1. MgSiO$_{3}$ (space group C2/m), +3% biaxial strain in the (001) plane: PET-MAD-S 1.6 (machine-learned potential) atomic volume 10.5 Å³ per atom; vs measured: unstrained MgSiO3 (Pbca): volume = 10.41 Å³/atom (diffraction)
2. GeCrTe$_{3}$, 2D form, +1.6% biaxial strain in its plane: rSCAN E$_{vac}$ − E$_{CBM}$ 4.61 eV
3. rock-salt InP (space group Fm$\bar{3}$m): GFN1-xTB (tight binding) atomic volume 20.1 Å³ per atom; vs measured: InP (F-43m): volume = 25.41 Å³/atom (diffraction)
4. ordered Sn$_{0.5}$Ge$_{0.25}$Si$_{0.25}$O$_{2}$ (space group Cmm2): MACE-MPA-0 (machine-learned potential) K$_{0}$ 200 GPa